VNi<sub>2</sub>Zn (P4/mmm, No. 123) by r²SCAN → softest optical mode frequency at q = 0 (negative if unstable) 151.7 1/cm
HfTiSi (P4/nmm, No. 129), +0.8% uniaxial strain along [110] by r²SCAN → average transverse strain -0.165 %
Ru3IrNi2 (P3m1) by AM05 → density of states within about 0.2 eV of the Fermi energy 1.286 states/eV per atom
AlSbSiS (P3m1) by GAM → calculated lowest direct bandgap 1.141 eV
Cd2HgSTe2 (Imm2) by HISS → CBM effective mass 0.10 m0
Sr2ScTaO6 (I4/m) by r²SCAN (remark: doubtful) → hole effective mass (harmonic mean over directions) 2.093 m0
CdS (cadmium sulfide) (P4<sub>2</sub>/mnm, No. 136), -3.6% uniaxial strain along [110], other dimensions held by evGW@r²SCAN → calculated lowest direct bandgap 2.635 eV; vs experimental value: unstrained CdS (wurtzite, P63mc): band gap = 2.42 eV (at Γ)
Ge2STe3 (Cm) by rVV10 (remark: without LO-TO splitting) → maximum zone-center phonon frequency (no LO-TO splitting) 340 1/cm
TlBiTe<sub>2</sub> (thallium bismuth telluride) (R3m, No. 160) by PBEsol (remark: without LO-TO splitting) → maximum zone-center phonon frequency (no LO-TO splitting) 117 1/cm
ScTiP<sub>2</sub> (R-3m, No. 166), at 5 GPa by r²SCAN → (V − V<sub>0</sub>)/V<sub>0</sub> -3.762 %
V2In (I4/mmm), -1.5% uniaxial strain along [001] by r²SCAN → ρ<sub>ph</sub>(300 K) in the ab plane 11.84 μΩ-cm, phonon contribution to the c-axis resistivity at 300 K 73.88 μΩ-cm, λ 0.268, mean free path of electrons at 300 K 7.430 nm
Cd2Si (Fm-3m) by HISS → VRH Poisson's ratio 0.308, longitudinal sound velocity v<sub>l</sub> (polycrystalline) 3.996 km s⁻¹, transverse wave speed c<sub>T</sub> in a polycrystalline solid 2.103 km s⁻¹, elastic Debye temperature θ<sub>D</sub> 250.0 K
TaP (tantalum phosphide) (I4<sub>1</sub>md, No. 109), -1.6% biaxial strain in the (001) plane by MACE-MPA-0 (machine-learned potential) → softest optical mode frequency at q = 0 (negative if unstable) 110.4 1/cm
CaPt<sub>3</sub>B (P4mm, No. 99) by r²SCAN (remark: without LO-TO splitting) → maximum zone-center phonon frequency (no LO-TO splitting) 609 1/cm
RbCaSbCl<sub>6</sub> (P312, No. 149) by optB86b-vdW → volume per atom 32 Å³/atom
Ga<sub>5</sub>N<sub>2</sub>As<sub>2</sub>Sb (R3m, No. 160) by PET-OMAD-S (machine-learned potential) → volume per atom 19 Å³/atom
PdCuAsSe (P4/nmm) by HSE06 → formation energy from the elements -0.1 eV atom⁻¹
TaV2SiC4 (P3m1), -1% biaxial strain in the (10-10) plane by PBEsol → density of states within about 0.2 eV of the Fermi energy 0.604 states/eV per atom, ΔE vs. the undeformed cell 2.639 meV atom⁻¹, average in-plane stress (tensile positive) -3.689 GPa
coloradoite (mercury telluride), -1.5% biaxial strain in the (001) plane by HSE06 → volume per atom 35 Å³/atom; vs experimental value: unstrained HgTe (F-43m): volume = 34.01 Å³/atom (diffraction)
Ti<sub>2</sub>Sn (I4/mmm, No. 139) by HSE06 → density of states within about 0.2 eV of the Fermi energy 0.790 states/eV per atom, average v<sub>F</sub> 2.221 10⁵ m/s
Cd<sub>2</sub>Mg<sub>4</sub>SOTe<sub>4</sub> (C2, No. 5) by PBEsol → hole effective mass (harmonic mean over directions) 0.340 m0, Hill-averaged shear modulus G<sub>H</sub> 12.33 GPa, aggregate Young's modulus Y (VRH) 33.83 GPa, VRH Poisson's ratio 0.372, longitudinal sound velocity v<sub>l</sub> (polycrystalline) 3.682 km s⁻¹
InGaN<sub>2</sub> (P3m1, No. 156), at 3 GPa by B1WC → calculated lowest direct bandgap 1.537 eV; vs experimental value: In0.5Ga0.5N (alloy, wurtzite, P63mc): band gap = 1.75 eV (film, 295 K, optical absorption)
MgTiCuZn (F-43m, No. 216), at 20 GPa by r²SCAN → lattice constant a 5.932 Å, ρ<sub>calc</sub> 6.400 g/cc, mean nearest-neighbor separation 2.568 Å, shortest Mg–neighbor distance in the first coordination shell 2.568 Å, maximum first-shell bond length around magnesium 2.568 Å, (V − V<sub>0</sub>)/V<sub>0</sub> -13.37 %
ScAuO<sub>2</sub> (R-3m, No. 166) by LDA → volume per atom 13 Å³/atom
MgPt<sub>2</sub>In (P4/mmm, No. 123) by HSE06 (remark: without LO-TO splitting) → maximum zone-center phonon frequency (no LO-TO splitting) 282 1/cm
Sc<sub>3</sub>CoAl<sub>3</sub>Sn<sub>2</sub> (P-62m, No. 189), on the lattice of Sc3CoAl3Ge2 by HSE12s → density of states within about 0.2 eV of the Fermi energy 0.205 states/eV per atom
InAl4N5 (Imm2) by LDA → formation energy from the elements -1.4 eV atom⁻¹
VGaF<sub>6</sub> (R-3, No. 148), +0.75% biaxial strain in the (0001) plane by TM → maximum site-projected spin moment 1.830 μ_B, ΔE vs. the undeformed cell -0.304 meV atom⁻¹, average in-plane stress (tensile positive) 0.343 GPa
NaLiSc2Te4 (I-4), on the lattice of NaLiGa2Te4 by HSE06 → softest optical mode frequency at q = 0 (negative if unstable) 31.84 1/cm
Ba<sub>3</sub>Mg<sub>2</sub>Cu<sub>2</sub>P<sub>4</sub> (P-3m1, No. 164), on the lattice of Ba3Mg2Cu2As4 by r²SCAN (remark: without LO-TO splitting) → maximum zone-center phonon frequency (no LO-TO splitting) 331 1/cm
BiSBr (bismuth sulfobromide) (P2<sub>1</sub>/m, No. 11), +0.8% biaxial strain in the (100) plane by HSE06+D3 (remark: without LO-TO splitting) → maximum zone-center phonon frequency (no LO-TO splitting) 283 1/cm; vs experimental value: BiSBr (Pnma): highest zone-centre phonon = 287 cm⁻¹ (at room temperature, by Raman spectroscopy, on crystals)
B8 aluminum arsenide, +2.4% biaxial strain in the (0001) plane by r²SCAN → strain component in the direction normal to (0001) -1.152 %